DFT results

At the PBEsol+D3 level, BaSr2CaS4 (Cmmm) (-3% biaxial strain in the (001) plane) shows a mean atomic volume of 25.4 A^3/atom.

At the r2SCAN+SOC level, zirconium vanadium sulfide (ZrV2S) (Cmcm, No. 63) shows a mean atomic volume of 14.8 A^3/atom.

According to HSE06 hybrid DFT, Al3Cu3S5Se (P31m, No. 157) has a mean atomic volume of 17.0 A^3/atom.

According to DFT (PBEsol), lanthanum platinum selenide (La4PtSe3) (Cmmm, No. 65) has a mean atomic volume of 27.3 A^3/atom.

At the r2SCAN meta-GGA level, CuWS4 (P2/c) shows a mean atomic volume of 18.4 A^3/atom.

At the DFT (PBEsol) level, zinc mercury selenide (Zn5HgSe6) (P1, No. 1) shows a mean atomic volume of 21.0 A^3/atom.

At the MACE-MPA-0 (machine-learned potential) level, aluminum arsenate (P21, No. 4) shows a mean atomic volume of 17.0 A^3/atom. In experiments on AlAsO4 (P3121), the volume is 13.66 Å³/atom (diffraction).

According to SOGGA11, intermetallic Nb5MoSn2 (P-4m2, No. 115) (-1% biaxial strain in the (001) plane) has a mean atomic volume of 18.2 A^3/atom.

At the PET-OMat-S (machine-learned potential) level, barium strontium cobalt selenide (Ba2SrCoSe6) (Fm-3m, No. 225) shows a mean atomic volume of 28.9 A^3/atom.

According to HSE06+D3, carbon diselenide (Cmce, No. 64) (at 1 GPa) has a mean atomic volume of 28.0 A^3/atom.

According to DFT (PBEsol), vanadium gallium carbide (V3GaC) (Cmcm, No. 63) (at 1.5 GPa) has a mean atomic volume of 11.8 A^3/atom.

According to DFT (PBEsol), iron cobalt manganese boride (Fe4Co3MnB4) (Amm2, No. 38) has a mean atomic volume of 8.5 A^3/atom.

According to optPBE-vdW, indium aluminum selenide (InAlSe2) (P4/mmm, No. 123) has a mean atomic volume of 24.0 A^3/atom.

At the HSE06 hybrid DFT level, Ca2TiSnPN3 (Pm) (+2.4% biaxial strain in the (001) plane) shows a mean atomic volume of 15.6 A^3/atom.

At the EAM (force field) level, intermetallic NiFe (Pm-3m, No. 221) shows a mean atomic volume of 11.6 A^3/atom. Experiment gives NiFe (P4/mmm) a volume of 11.49 Å³/atom (diffraction).

According to r2SCAN meta-GGA, strontium hafnium rhodium oxide (Sr2HfRhO6) (Fm-3m, No. 225) (at 10 GPa) has a mean atomic volume of 12.2 A^3/atom.